Simulation summary

| Compound | Space group | Case | Functional | Remark | Result | lab value |
|---|---|---|---|---|---|---|
| Mg2AsCl | R3m, No. 160 | ε_biax = +1.5% in the (0001) plane | GGA-PBEsol | - | calculated band gap 0.00 eV | - |
| Fe3Co | Cmmm, No. 65 | - | GGA-PBE | - | density of states within about 0.2 eV of the Fermi level 0.713 states/eV per atom; mean Fermi velocity 3.610 10⁵ m/s; spin polarisation near the Fermi level -16.85 %; largest spin moment on one atom 2.518 μB | - |
| Nb5N6 | P6_3/mcm, No. 193 | ε_biax = -1.5% in the (0001) plane | GGA-PBEsol | - | density of states within about 0.4 eV of the Fermi level 0.310 states/eV per atom; energy relative to the unstrained cell 9.689 meV/atom; mean in-plane stress, positive in tension -9.556 GPa | - |
| Ge2SSe3 | C2, No. 5 | -1.6% uniaxial strain parallel to [001] | PET-MAD-S 1.6 (machine-learned potential) | without LO-TO splitting | highest zone-center phonon 358 cm⁻¹ | - |
| HfSi7C8 | Pm | - | GFN1-xTB (tight binding) | - | volume 11.9 Å³ per atom | - |
| ZrGeSi2O8 | Cmm2, No. 35 | - | r²SCAN | - | hole mass (harmonic mean over directions) 1.755 m_e | - |
| ZnCrNiO4 | Imma | - | PBE+U | - | formation energy -1.76 eV per atom | - |
| RuNiAgAl | F-43m, No. 216 | - | SevenNet-0 (machine-learned potential) | - | shear modulus (Hill average) 11.60 GPa; Young's modulus (Hill average) 33.84 GPa; elastic constant C11 140.4 GPa; elastic constant C12 137.4 GPa; elastic constant C44 31.78 GPa; Poisson's ratio (Hill average) 0.459 | - |
| ZrTiO4 | P2/c, No. 13 | ε_biax = +1% in the (010) plane | MACE-MPA-0 (machine-learned potential) | - | volume 13.5 Å³ per atom | - |
| Ba2SnNbO6 | P4/mmm, No. 123 | - | SevenNet-l3i5 (machine-learned potential) | - | bulk modulus 133 GPa | - |
| PrCo9P5 | P63/mmc | - | GGA-PBE | - | lattice constant a 6.668 Å; lattice constant c 9.813 Å | - |
| PbCaHf2O6 | P4/mmm | - | SevenNet-l3i5 (machine-learned potential) | - | lowest optical phonon at the zone centre (negative if imaginary) -175.3 cm⁻¹ | - |
| V12Co8In3C6 | Fm-3m, No. 225 | - | GGA-PBE | - | magnetic moment 0.00 μB per atom | - |
| forsterite (Mg2SiO4) | - | +1.6% axial strain along [100] at fixed cross-section | GGA-PBEsol | - | electron effective mass 0.40 electron masses | - |
| WC-type NbN | - | +3% axial strain along [1-100] at fixed cross-section | PET-MAD-S 1.6 (machine-learned potential) | without LO-TO splitting | highest zone-center phonon 512 cm⁻¹ | - |
| Lu2YN3 | Immm | - | HSE | - | calculated smallest direct gap 1.603 eV | - |
| LaVO3 | R-3c, No. 167 | - | GGA-PBEsol | - | volume 11.7 Å³ per atom | LaVO3 (Pnma): volume = 12.11 Å³/atom (diffraction) |
| K2PdBr4 | I4/mmm, No. 139 | - | PW91 | doubtful | density of states within about 0.2 eV of the Fermi level 0.210 states/eV per atom | - |
| Ruddlesden–Popper KLaTiO4 | - | ε_biax = +2% in the (001) plane | HSE | - | calculated band gap 3.96 eV | unstrained KLaTiO4 (P4/nmm): band gap = 4.09 eV (powder) |
| HgZnSe2 | P3m1, No. 156 | - | LDA | - | lowest optical phonon at the zone centre (negative if imaginary) 30.27 cm⁻¹ | - |
| SrCaHf2O6 | I-42m | -3.6% biaxial strain in the (001) plane, other dimensions held | GGA-PBEsol | doubtful | hole mass (harmonic mean over directions) 0.813 m_e | - |
| alpha-Ti | P63/mmc | - | GGA-PBEsol | - | lattice constant a 2.901 Å; lattice constant c 4.589 Å; density 4.755 g/cm³; mean distance to the nearest neighbour 2.841 Å; shortest distance from Ti to its first shell of neighbours 2.841 Å; longest distance from Ti to its first shell of neighbours 2.901 Å | a = 2.95, c = 4.69 Å (hcp, 293 K, derived from rounded cell volume and c/a), density = 4.51 g/cm³ (hex) |
| InGa2AlP4 | Amm2, No. 38 | ε_biax = -3% in the (100) plane | GFN1-xTB (tight binding) | - | volume 22.1 Å³ per atom | - |
| Sb3Se4Br | C2/m, No. 12 | - | HSE06@PBE | - | calculated smallest direct gap 1.268 eV | - |
| beta-NaS | - | at 2 gigapascals | HSE06@PBE | - | calculated band gap 2.34 eV | - |
| Ir2NiCuAl4 | Cmmm, No. 65 | - | TPSS | - | calculated band gap 0.00 eV | - |
| PbO | - | 2D sheet | HSE | - | electron affinity 1.79 eV | - |
| La2ZnVO6 | P4/mmm, No. 123 | - | GGA-PBEsol | - | volume 11.7 Å³ per atom | - |
| Cs2TaNbO6 | Fm-3m, No. 225 | - | revTPSS | - | calculated smallest direct gap 1.609 eV | - |
| rock-salt SnP | Fm-3m, No. 225 | - | GGA-PBEsol | without LO-TO splitting | highest zone-center phonon 136 cm⁻¹ | - |
| GeBiSbSe4 | - | 2D sheet, biaxially strained in plane by -1.2% | GGA-PBEsol | doubtful: the gap is so narrow that the bands may be crossed or inverted | calculated band gap 0.09 eV | - |
| ThPt2Ge2 | P4/nmm, No. 129 | ε_biax = +1% in the (001) plane | GGA-PBEsol | - | calculated band gap 0.00 eV | - |